First-principles data

[PBE] cubic palladium diarsenide in Pa3̄: bulk modulus = 110 GPa
[rev-vdW-DF2] trigonal HfTaCN in P3m1: volume = 11.3 Å³/atom
[HSE06] VCrF₆, two-dimensional crystal (remark: doubtful: the run may have ended in a false, metastable or unconverged electronic or spin state): theoretical band gap = 0.00 eV
[LDA] B2 CoFe in Pm-3m: energy of formation = 0.02 eV/atom
[PBEsol+D3] 1T-SnSe2 in P-3m1, +5.4% shear strain between [1-100] and [0001]: energy relative to the unstrained cell = 2.129 meV/atom, shear stress = 0.473 GPa
[PET-OMat-S (machine-learned potential)] tetragonal Cd₅S₂Se₂Te in I4̄m2, -4.5% uniaxial strain along [001], other dimensions held (remark: without LO-TO splitting): top optical phonon = 267 cm-1
[SevenNet-0+D3(BJ) (machine-learned potential)] tetragonal CdHg₄Te₅ in I4̄m2: energy of formation = -0.16 eV/atom
[PET-OMat-S (machine-learned potential)] cubic Sr₂GaBiO₆ in Fm3̄m, on the lattice of Sr2GaTaO6: longitudinal speed of sound in a polycrystal = 6.457 km/s, transverse speed of sound in a polycrystal = 3.542 km/s, elastic Debye temperature = 503.7 K
[PBEsol] rhombohedral LaPdCu₄ in R3m, at 9 GPa: density of states within about 0.2 eV of the Fermi level = 0.478 states/eV per atom
[PBEsol+D3(BJ)] hexagonal gallium(II) sulfide in P6₃mc: mean electron mass = 0.49 m_e
[rigid-ion Morse (force field)] monoclinic TiGe₃O₈ in C2/m: volume = 9.7 Å³/atom
[PBEsol] WTeSe, two-dimensional crystal (remark: doubtful): ionization energy = 4.67 eV
[PBEsol] AuAsTe2 in P3m1: volume = 30.5 Å³/atom
[PBE] RuRhCo2 in Cm, -2% biaxial strain in the (010) plane: net moment = 0.72 μB/atom
[MACE-MPA-0 (machine-learned potential)] tetragonal cesium monosilicide in I4₁/acd, +0.75% biaxial strain in the (100) plane: volume = 39.7 Å³/atom; vs lab value: unstrained CsSi (P-43n): volume 38.53 Å³/atom (293 K, diffraction)
[r2SCAN] orthorhombic Mg₂Zn₃O₅ in Imm2: mean electron mass = 0.28 m_e
[PBEsol] InGaCdO4 in R3m: volume = 12.8 Å³/atom
[PBEsol] Cu6InAuS4 in R-3, -1% biaxial strain in the (10-10) plane: lattice constant c = 20.12 Å
[WC] monoclinic TaNbW₂ in C2/m, C2/m order with 67% unlike pairs (remark: doubtful: it includes the strain energy of another functional's geometry): energy relative to the C2/m order with 44% unlike pairs = 1.306 meV/atom
[r2SCAN] SnGe in I-4m2, +0.8% biaxial strain in the (001) plane: lattice constant a = 4.362 Å, lattice constant c = 18.36 Å, density = 5.457 g/cm³, mean distance to the nearest neighbour = 2.629 Å, shortest distance from Ge to its first shell of neighbours = 2.554 Å, longest distance from Ge to its first shell of neighbours = 2.660 Å
[PBEsol] tetragonal Ti₂NiZn in P4/mmm, on the lattice of Ti2PtZn: density of states within about 0.2 eV of the Fermi level = 1.242 states/eV per atom, mean Fermi velocity = 2.179 10⁵ m/s
[PBEsol] YGaAlN3 in P21: volume = 12.7 Å³/atom
[r2SCAN] trigonal Zn₄Ta₂O₉ in P3̄c1: theoretical smallest direct gap = 3.601 eV
[PET-OMAD-S (machine-learned potential)] monoclinic HfTiC₂ in Cm: energy of formation = -0.92 eV/atom